Q: What does LDA give for La substituting for Ba in Ba2CaIrO6 [Fm-3m] (1 in 6)?
A: The lattice parameter a is 8.225 angstrom, the mean distance between the dopant and its 12 nearest neighbours is 2.848 angstrom and the ΔV$_{atom}$/V$_{atom}$ is -1.055 %.

Task: estimate the r²SCAN result for a substitutional zinc impurity at the aluminum site (ZnAl) (next to 6 Al and 8 Ru) in Ru$_{2}$Al$_{3}$ [#139] (site fraction 1/15).
Answer: lattice parameter a 3.084 angstrom, c-axis length 14.22 angstrom, mean distance between the dopant and its 14 nearest neighbours 2.793 angstrom and ΔV$_{atom}$/V$_{atom}$ 0.109 %

Q: What does r²SCAN give for Al$_{5}$B$_{2}$P$_{7}$ [#8]?
A: The lattice parameter a is 6.417 angstrom, the b is 25.76 angstrom and the c-axis length is 3.649 angstrom.

Q: What does r2SCAN+D3(BJ) give for a substitutional gallium impurity at the tin site (GaSn) (site 2 of 2) in Zr$_{2}$Sn$_{2}$S$_{7}$Se [#156] (site fraction 1/6)?
A: The lattice parameter a is 3.677 angstrom, the c-axis length is 23.22 angstrom, the mean distance between the dopant and its 6 nearest neighbours is 2.485 angstrom and the ΔV$_{atom}$/V$_{atom}$ is -2.769 %.

Q: What does PBEsol give for a substitutional magnesium impurity at the zinc site (MgZn) (site 1 of 5) in Cd$_{5}$Zn$_{5}$S$_{2}$Te$_{8}$ [#1] (site fraction 1/10)?
A: The lattice parameter a is 4.349 angstrom, the b is 7.563 angstrom, the c-axis length is 17.98 angstrom, the mean distance between the dopant and its 4 nearest neighbours is 2.762 angstrom and the ΔV$_{atom}$/V$_{atom}$ is 0.918 %.

Task: estimate the PBE+D3(BJ) result for Ta$_{4}$Pt$_{4}$S$_{11}$ClSe$_{4}$ [#156].
Answer: lattice parameter a 6.953 angstrom and c-axis length 11.04 angstrom

Task: estimate the r²SCAN result for a substitutional arsenic impurity at the tellurium site (AsTe) in Pb$_{3}$S$_{2}$Te [#164] (site fraction 1/4).
Answer: lattice parameter a 4.312 angstrom, c-axis length 10.60 angstrom, mean distance between the dopant and its 6 nearest neighbours 3.029 angstrom and ΔV$_{atom}$/V$_{atom}$ -2.573 %

Q: What does r²SCAN give for In$_{8}$O$_{11}$N [#1] (pair arrangement: intermediate)?
A: The lattice parameter a is 7.888 angstrom, the b is 7.920 angstrom, the c-axis length is 7.985 angstrom and the minimum N–N separation is 3.461 angstrom.

Q: What does r²SCAN give for RbO$_{3}$I [#160]?
A: The lattice parameter a is 6.404 angstrom, the c-axis length is 7.912 angstrom, the D$_{calc}$ is 4.616 g/cm^3, the mean nearest-neighbour distance is 2.072 angstrom and the average distance between I and its 3 nearest neighbours is 1.817 angstrom.
Experiment gives it a = 6.413 Å and a density of 4.471 g/cm³ (305 K).

Task: estimate the LDA result for a 2D slab of TaWS$_{4}$.
Answer: lattice parameter a 3.209 angstrom, b 5.569 angstrom and separation of the outermost nuclei along the surface normal 3.109 angstrom

Task: estimate the PBEsol result for cubic Ag$_{3}$PO$_{4}$.
Answer: lattice parameter a 5.972 angstrom, D$_{calc}$ 6.526 g/cm^3, mean nearest-neighbour distance 1.854 angstrom and average distance between P and its 4 nearest neighbours 1.558 angstrom
When it is measured, a = 6.026 Å (diffraction) and the density is 6.37 g/cm³ (cubic, 298 K).

Q: What does r²SCAN give for a substitutional silicon impurity at the aluminum site (SiAl) (next to 8 Al, 2 Ta and 2 Ti) in TiTaAl$_{6}$ [#123] (site fraction 1/24)?
A: The lattice parameter a is 3.818 angstrom, the c-axis length is 8.509 angstrom, the mean distance between the dopant and its 12 nearest neighbours is 2.799 angstrom and the ΔV$_{atom}$/V$_{atom}$ is -0.792 %.

Q: What does PBEsol give for NaLiNb$_{2}$O$_{6}$ [#146]?
A: The lattice parameter a is 5.273 angstrom, the c-axis length is 14.82 angstrom, the D$_{calc}$ is 4.352 g/cm^3, the mean nearest-neighbour distance is 1.962 angstrom and the average distance between Nb and its 3 nearest neighbours is 1.890 angstrom.

Q: What does PBE give for a substitutional cadmium impurity at the aluminum site (CdAl) in ordered Ga$_{0.5}$Al$_{0.5}$Sb [#8] (-1.5% biaxial strain in the (11$\bar{2}$0) plane, 1/8 doping)?
A: The lattice parameter a is 7.487 angstrom, the b is 4.448 angstrom, the c-axis length is 7.114 angstrom, the mean distance between the dopant and its 4 nearest neighbours is 2.774 angstrom and the ΔV$_{atom}$/V$_{atom}$ is 0.334 %.

Task: estimate the PBE+D3(BJ) result for a substitutional tellurium impurity at the selenium site (TeSe) in ordered InSe$_{0.5}$S$_{0.5}$ [#187] (site fraction 1/8).
Answer: lattice parameter a 3.960 angstrom, c-axis length 16.60 angstrom, mean distance between the dopant and its 3 nearest neighbours 2.791 angstrom and ΔV$_{atom}$/V$_{atom}$ 1.415 %

Task: estimate the PBEsol result for a substitutional boron impurity at the carbon site (BC) (site 5 of 6) in SnSi$_{5}$C$_{6}$ [#8] (with 8.33% boron).
Answer: lattice parameter a 11.87 angstrom, b 3.156 angstrom, c-axis length 7.574 angstrom, mean distance between the dopant and its 4 nearest neighbours 2.008 angstrom and ΔV$_{atom}$/V$_{atom}$ 1.542 %

Q: What does r²SCAN give for zinc-blende SiGe [F-43m]?
A: The lattice parameter a is 5.558 angstrom, the D$_{calc}$ is 3.897 g/cm^3, the mean nearest-neighbour distance is 2.406 angstrom and the minimum pair distance r$_{min}$ (H atoms omitted) is 2.406 angstrom.

Task: estimate the PBEsol result for a substitutional zirconium impurity at the scandium site (ZrSc) in ordered Sc$_{0.25}$In$_{0.75}$N [#221] (site fraction 1/4).
Answer: lattice parameter a 4.626 angstrom, mean distance between the dopant and its 6 nearest neighbours 2.282 angstrom and ΔV$_{atom}$/V$_{atom}$ 1.460 %

Q: What does PBEsol give for a substitutional lead impurity at the gallium site (PbGa) in Sc$_{2}$InGaO$_{6}$ [#146] (site fraction 1/4)?
A: The lattice parameter a is 5.353 angstrom, the c-axis length is 14.26 angstrom, the mean distance between the dopant and its 6 nearest neighbours is 2.308 angstrom and the ΔV$_{atom}$/V$_{atom}$ is 3.180 %.

Q: What does PBE give for TiO$_{2}$(B) [#12]?
A: The lattice parameter a is 12.28 angstrom, the b is 3.759 angstrom, the c-axis length is 6.625 angstrom, the D$_{calc}$ is 3.629 g/cm^3, the mean nearest-neighbour distance is 1.863 angstrom and the β (conventional cell) is 107.0 degrees.
Measurements on it find a = 12.179, b = 3.741, c = 6.525 Å (powder, diffraction, on the paper's own axes) and a density of 3.73 g/cm³ (TiO2(B), monoclinic).

Q: What does PBEsol give for ordered Mg$_{0.375}$Zn$_{0.625}$O [#156]?
A: The lattice parameter a is 3.255 angstrom and the c-axis length is 20.60 angstrom.

Task: estimate the PBEsol result for S substituting for N (next to 3 Al and 3 Y) in YScAl2N4 [R-3m] (1 in 16).
Answer: lattice parameter a 3.132 angstrom, c-axis length 30.58 angstrom, mean distance between the dopant and its 6 nearest neighbours 2.411 angstrom and ΔV$_{atom}$/V$_{atom}$ 3.068 %

Task: estimate the PBE+D3(BJ) result for Bi substituting for Se (site 2 of 6) in TaNbSSe3 [P3m1] (1 in 18).
Answer: lattice parameter a 3.374 angstrom, c-axis length 24.73 angstrom, mean distance between the dopant and its 3 nearest neighbours 3.044 angstrom and ΔV$_{atom}$/V$_{atom}$ 0.308 %

Q: What does PBEsol give for Ti substituting for Sc (site 1 of 2) in Y2Sc3N5 [C2/m] (1 in 9)?
A: The lattice parameter a is 10.81 angstrom, the b is 3.263 angstrom, the c-axis length is 8.014 angstrom, the mean distance between the dopant and its 6 nearest neighbours is 2.197 angstrom and the ΔV$_{atom}$/V$_{atom}$ is -1.512 %.